First-principles data

formula & symmetry & case & method & average volume per atom [Å^3/atom] & observed \\
\hline
WMo$_{3}$S$_{6}$Se$_{2}$ & P3m1 & - & PBE+D3(BJ) & 17.9 & - \\
W$_{2}$Ta & P-3m1 & - & DFT-PBE & 16.7 & - \\
wurtzite aluminum antimonide & P6$_{3}$mc & - & DFT-r2SCAN & 29.5 & AlSb (F-43m): volume = 28.86 Å³/atom (diffraction) \\
Gd2O2Te & I4/mmm & - & MACE-MPA-0 (machine-learned potential) & 20.0 & volume = 19.67 Å³/atom (diffraction) \\
LaCoAgSi2 & I-4m2 & - & PET-OMat-S (machine-learned potential) & 18.0 & - \\
Cd2Sn2AsP3 & Fmm2 & - & DFT-r2SCAN & 26.1 & - \\
tetragonal strontium titanate & I4/mcm & -3% equibiaxial strain in (001) & MACE-MPA-0+D3(BJ) (machine-learned potential) & 11.6 & unstrained SrTiO3 (I4/mcm): volume = 11.84 Å³/atom (diffraction) \\
LiPSe$_{2}$ & Cc & +2.4% equibiaxial strain in (100) & DFT-PBEsol & 21.1 & - \\